Calculated properties

- monoclinic MgZn2O3 (space group No. 8): DFT-PBE lattice constant a 11.94 angstrom, lattice constant b 3.300 angstrom, c 7.752 angstrom
- hexagonal HfSiO4 (space group No. 187): DFT-PBEsol lattice constant a 5.815 angstrom, c 9.423 angstrom
- cubic Li2PtGa (space group No. 216): DFT-PBEsol lattice constant a 6.015 angstrom, mass per unit volume 8.504 g/cm3, mean nearest-neighbour distance 2.605 angstrom, minimum interatomic distance 2.605 angstrom [expt.: a = 6.069 Å (diffraction)]
- rhombohedral BaTiO3 (space group R3m), under -1.6% of biaxial strain in the (0001) plane: DFT-PBE lattice constant a 5.647 angstrom, c 7.132 angstrom [expt.: unstrained BaTiO3 (rhombohedral, R3m): a = 5.656, c = 6.951 Å (hexagonal axes)]
- monoclinic Mg6CdZnO8 (space group No. 10), F substituting for O (F_{O}) (site 3 of 4), 12.5% F doping: DFT-r2SCAN lattice constant a 5.286 angstrom, lattice constant b 3.040 angstrom, c 10.54 angstrom, change in cell volume per atom 6.308 %
- spinel CdIn2O4 (space group No. 227): DFT-PBE lattice constant a 9.332 angstrom, mass per unit volume 6.638 g/cm3, mean nearest-neighbour distance 2.219 angstrom, average distance from In to its 6 nearest neighbors 2.217 angstrom [expt.: a = 9.115 Å (spinel), density = 6.92 g/cm³ (spinel, powder)]
- hexagonal Ti2Sn (space group No. 194), In substituting for Sn (In_{Sn}), 16.7% In doping: DFT-PBEsol lattice constant a 4.690 angstrom, c 5.573 angstrom, average nearest-neighbor distance at the 11-coordinate dopant site 2.911 angstrom, change in cell volume per atom 0.097 %
- inverse spinel Cd2SnO4 (space group No. 74), F substituting for O (F_{O}) (next to 3 Cd and 1 Sn), site fraction 1/16: DFT-PBE lattice constant a 6.577 angstrom, lattice constant b 6.552 angstrom, c 9.605 angstrom, average nearest-neighbor distance at the 4-coordinate dopant site 2.376 angstrom, change in cell volume per atom 1.621 %
- tetragonal Na3In (space group No. 139): DFT-PBEsol lattice constant a 4.835 angstrom, c 9.829 angstrom
- rhombohedral In3GaO6 (space group No. 146), Hg substituting for Ga (Hg_{Ga}), site fraction 1/4: DFT (LDA) lattice constant a 5.396 angstrom, c 14.20 angstrom, average nearest-neighbor distance at the 6-coordinate dopant site 2.246 angstrom, change in cell volume per atom 2.716 %
- rhombohedral PdAu (space group No. 166): DFT (LDA) lattice constant a 2.800 angstrom, c 13.61 angstrom, mass per unit volume 16.35 g/cm3, mean nearest-neighbour distance 2.786 angstrom, minimum interatomic distance 2.786 angstrom
- orthorhombic VOCl (space group No. 59), Co substituting for vanadium (Co_{V}), 25% Co doping: rev-vdW-DF2 lattice constant a 3.324 angstrom, lattice constant b 3.736 angstrom, c 7.697 angstrom, average nearest-neighbor distance at the 6-coordinate dopant site 2.227 angstrom, change in cell volume per atom -1.566 %
- rhombohedral SiC (space group No. 160), -1% biaxial strain in the (111) plane: DFT-PBE lattice constant a 3.065 angstrom, c 7.601 angstrom
- Hg2AsI (space group R3m): DFT-PBEsol lattice constant a 4.501 angstrom, c 22.83 angstrom
- tetragonal Y2InN3 (space group No. 139), Cd substituting for In (Cd_{In}), site fraction 1/5: DFT-PBEsol lattice constant a 3.404 angstrom, c 14.33 angstrom, average nearest-neighbor distance at the 6-coordinate dopant site 2.492 angstrom, change in cell volume per atom 0.303 %
- rhombohedral Ti8C5 (space group No. 166), O substituting for C (O_{C}) (site 2 of 3), site fraction 1/10: DFT-r2SCAN lattice constant a 6.100 angstrom, c 14.86 angstrom, average nearest-neighbor distance at the 6-coordinate dopant site 2.175 angstrom, change in cell volume per atom -0.626 %
- rhombohedral Mg2SnSiO6 (space group No. 146), B substituting for Si (B_{Si}), site fraction 1/4: DFT-r2SCAN lattice constant a 5.000 angstrom, c 13.96 angstrom, average nearest-neighbor distance at the 6-coordinate dopant site 2.184 angstrom, change in cell volume per atom 1.297 %
- tetragonal Pd2BC2 (space group No. 139): DFT-PBE lattice constant a 2.898 angstrom, c 13.82 angstrom, mass per unit volume 7.086 g/cm3, mean nearest-neighbour distance 1.741 angstrom, minimum interatomic distance 1.468 angstrom
- orthorhombic Ni3Fe (space group No. 59): DFT-PBE lattice constant a 4.058 angstrom, lattice constant b 5.026 angstrom, c 4.350 angstrom, mass per unit volume 8.681 g/cm3, mean nearest-neighbour distance 2.488 angstrom, minimum interatomic distance 2.485 angstrom
- sinoite (Si2N2O), Sb substituting for Si (Sb_{Si}), site fraction 1/12: DFT-PBE lattice constant a 9.137 angstrom, lattice constant b 5.578 angstrom, c 4.944 angstrom, average nearest-neighbor distance at the 4-coordinate dopant site 2.057 angstrom, change in cell volume per atom 3.388 %
- trigonal MoSSe (space group No. 164), Cr substituting for Mo (Cr_{Mo}), at a (0001) biaxial strain of -3% (ordered structure's axes), site fraction 1/8: PBE+D3(BJ) (remark: doubtful) lattice constant a 3.115 angstrom, c 12.52 angstrom, average nearest-neighbor distance at the 6-coordinate dopant site 2.370 angstrom, change in cell volume per atom -0.358 %
- bixbyite In2O3 (space group Ia-3), Sn substituting for In (site 2 of 2), 1 in 16: DFT-PBE lattice constant a 10.32 angstrom, average nearest-neighbor distance at the 6-coordinate dopant site 2.130 angstrom, change in cell volume per atom 0.582 %
- gamma′-Cu3Al: DFT-PBE lattice constant a 4.239 angstrom, lattice constant b 5.175 angstrom, c 4.558 angstrom, mass per unit volume 7.228 g/cm3, mean nearest-neighbour distance 2.582 angstrom, minimum interatomic distance 2.577 angstrom
- cubic Li2S, Zn substituting for Li (Zn_{Li}), site fraction 1/32: DFT-r2SCAN lattice constant a 5.719 angstrom, average nearest-neighbor distance at the 4-coordinate dopant site 2.604 angstrom, change in cell volume per atom 1.514 %